DFT results

Formula  Space group  Theory  Remark  Result  expt.
tetragonal Ba2IrO4  No. 139  r2SCAN  the magnetic order is undecided  largest local moment 0.40 μB; net magnetization 0.09 T; absolute value of the spin polarization at E_F 33 %; energy gain of the FM state over the most stable alternative spin configuration 0.0 meV per magnetic atom  ordered moment 0.34 μB (for Ir, muon spin rotation)
monoclinic SnIr2S3  No. 4  r2SCAN+rVV10  -  enthalpy of formation -0.42 eV per atom  -